Calculated properties

Q: What does PET-OMat-S+D3(BJ) (machine-learned potential) give for trigonal HfSnS4 (P3m1) (+4.5% strain applied along the [1-100] axis) (remark: without LO-TO splitting)?
A: The highest optical phonon frequency at Γ is 344 cm-1.

Q: What does r2SCAN give for 6H-carborundum (P63mc) (at 7.5 GPa) (remark: without LO-TO splitting)?
A: The highest optical phonon frequency at Γ is 986 cm-1.
In the lab, SiC (3C (zinc blende), F-43m) at ambient pressure shows a highest zone-centre phonon of 797.5 cm⁻¹ (292 K, FTIR reflectance).

Q: What does PET-OMAD-S (machine-learned potential) give for BeCd2ZnTe4 (R3m) (+2% biaxial strain in the (0001) plane) (remark: without LO-TO splitting)?
A: The highest optical phonon frequency at Γ is 462 cm-1.

Q: What does SG4 give for tetragonal In2GeTe (I-42d) (+1.6% biaxial strain in (001), no Poisson relaxation) (remark: without LO-TO splitting)?
A: The highest optical phonon frequency at Γ is 229 cm-1.

Task: estimate the r2SCAN result for tetragonal TaNi (P4/nmm) (remark: without LO-TO splitting).
Answer: highest optical phonon frequency at Γ 226 cm-1

Q: What does SevenNet-0 (machine-learned potential) give for tetragonal Rb2ZnO2 (I4/mmm) (remark: without LO-TO splitting)?
A: The highest optical phonon frequency at Γ is 707 cm-1.

Q: What does HSE06 give for monoclinic Tl3TeBr (C2/m) (remark: without LO-TO splitting)?
A: The highest optical phonon frequency at Γ is 100 cm-1.

Task: estimate the CHGNet 0.3.0+D3(BJ) (machine-learned potential) result for chalcopyrite CGSe (-1.6% strain applied along the [100] axis) (remark: without LO-TO splitting).
Answer: highest optical phonon frequency at Γ 200 cm-1
In experiments on unstrained CuGaSe2 (I-42d), the highest zone-centre phonon is 257 cm⁻¹ (polarised infrared reflectivity).

Q: What does LDA give for ZrTe2 (R-3m) (remark: without LO-TO splitting)?
A: The highest optical phonon frequency at Γ is 219 cm-1.

Q: What does r2SCAN give for monoclinic In5P2As2Sb (Cm) ([100] axis strained by +1.6%, remaining dimensions unchanged) (remark: without LO-TO splitting)?
A: The highest optical phonon frequency at Γ is 307 cm-1.

Task: estimate the r2SCAN result for LaInSb2Te6 (Imm2) (remark: without LO-TO splitting).
Answer: highest optical phonon frequency at Γ 147 cm-1

Q: What does r²SCAN+D3(BJ) give for orthorhombic silicon(IV) sulfide (Ibam) ([100] axis strained by +3%, remaining dimensions unchanged) (remark: without LO-TO splitting)?
A: The highest optical phonon frequency at Γ is 626 cm-1.
Experimentally, unstrained SiS2 (bulk chain structure of edge-sharing tetrahedra, Ibam) has a highest zone-centre phonon of 630 cm⁻¹ (Raman).

Task: estimate the r2SCAN result for cubic YB6 (yttrium hexaboride) (Pm-3m) (remark: without LO-TO splitting).
Answer: highest optical phonon frequency at Γ 1354 cm-1

Task: estimate the N12 result for trigonal SnGe6Si (P3m1) (at 1 GPa) (remark: without LO-TO splitting).
Answer: highest optical phonon frequency at Γ 367 cm-1

Q: What does HSE12s give for monoclinic VNi (P21/m) (remark: without LO-TO splitting)?
A: The highest optical phonon frequency at Γ is 306 cm-1.

Q: What does rVV10 give for alpha-krypton(II) fluoride (I4/mmm) (at 4 GPa) (remark: without LO-TO splitting)?
A: The highest optical phonon frequency at Γ is 474 cm-1.

Q: What does r2SCAN give for HgZn4S3Se2 (R3m) (remark: without LO-TO splitting)?
A: The highest optical phonon frequency at Γ is 333 cm-1.

Q: What does PBEsol give for cubic NaMgBi (F-43m) (remark: without LO-TO splitting)?
A: The highest optical phonon frequency at Γ is 189 cm-1.

Q: What does r2SCAN give for rhombohedral In3Ga2Al2As7 (R3m) (keeping the In3Ga2Al2Sb7 lattice) (remark: without LO-TO splitting)?
A: The highest optical phonon frequency at Γ is 292 cm-1.

Q: What does PET-OMat-S (machine-learned potential) give for In2AlBSb4 (Amm2) (remark: without LO-TO splitting)?
A: The highest optical phonon frequency at Γ is 461 cm-1.

Q: What does SevenNet-l3i5 (machine-learned potential) give for trigonal RbCdInBr6 (P312) (remark: without LO-TO splitting)?
A: The highest optical phonon frequency at Γ is 165 cm-1.

Task: estimate the PBEsol result for PtPd2 (P-3m1) (+3% biaxial strain in the (0001) plane, other dimensions held) (remark: without LO-TO splitting).
Answer: highest optical phonon frequency at Γ 184 cm-1

Q: What does PBEsol give for orthorhombic Nb3RuCN2 (Imm2) (remark: without LO-TO splitting)?
A: The highest optical phonon frequency at Γ is 700 cm-1.

Task: estimate the PET-OMat-S (machine-learned potential) result for tetragonal LiZn2ScSe4 (I-42m) (remark: without LO-TO splitting).
Answer: highest optical phonon frequency at Γ 329 cm-1

Q: What does SevenNet-l3i5 (machine-learned potential) give for Si5CGe4 (R3m) (remark: without LO-TO splitting)?
A: The highest optical phonon frequency at Γ is 662 cm-1.

Task: estimate the PBEsol result for orthorhombic HfZr3Ag8 (Immm) (keeping the HfZr3Pd8 lattice) (remark: without LO-TO splitting).
Answer: highest optical phonon frequency at Γ 240 cm-1

Task: estimate the PBEsol result for alpha-V2O5 (Pmmn) (remark: without LO-TO splitting).
Answer: highest optical phonon frequency at Γ 1032 cm-1
Measurements on it find a highest zone-centre phonon of 996 cm⁻¹ (layered V2O5 (PDF 41-1426), powder, operando Raman spectroscopy).

Task: estimate the Hartree-Fock result for tetragonal LaNbO4 (lanthanum orthoniobate) (P4/nbm) (remark: without LO-TO splitting).
Answer: highest optical phonon frequency at Γ 878 cm-1
In the lab, LaNbO4 (C2/c) shows a highest zone-centre phonon of 803 cm⁻¹ (at room temperature, by Raman spectroscopy, on a polycrystal).

Q: What does r2SCAN give for cubic Sc2AlIn (Fm-3m) (keeping the Sc2ZnIn lattice) (remark: without LO-TO splitting)?
A: The highest optical phonon frequency at Γ is 259 cm-1.

Task: estimate the PBEsol result for NiRhAl2 (P4/mmm) (remark: without LO-TO splitting).
Answer: highest optical phonon frequency at Γ 361 cm-1

Task: estimate the PET-OMat-S (machine-learned potential) result for La3Bi6SbAs2 (C2/m) (-0.5% biaxial strain in the (010) plane) (remark: doubtful: it relaxed to a cell whose proportions differ from the given one's by over 8%; without LO-TO splitting).
Answer: highest optical phonon frequency at Γ 138 cm-1

Task: estimate the MACE-MPA-0 (machine-learned potential) result for cubic Ru3Pt (Pm-3m) (remark: without LO-TO splitting).
Answer: highest optical phonon frequency at Γ 152 cm-1